Cu3Mg4Ru (No. 123); r2SCAN; bulk modulus 89 GPa
AgLa2Pb (No. 225); HSE06; bulk modulus 53 GPa
CsGd4Rb3Te8 (No. 166); PBEsol; bulk modulus 29 GPa
MoPd7 (No. 187); SevenNet-l3i5 (machine-learned potential); bulk modulus 175 GPa
MoRu5Si4 (No. 123); MACE-MPA-0 (machine-learned potential); bulk modulus 307 GPa
As2CdLi2Mg (No. 115); PBEsol; bulk modulus 51 GPa
C7H3F2N (P21/m); PET-MAD-S 1.6+D3(BJ) (machine-learned potential); bulk modulus 10 GPa
CO2 (No. 136); HSE06+D3; bulk modulus 6 GPa; vs measured: CO2 (Pa-3): bulk modulus = 8 GPa (from measured speeds of sound)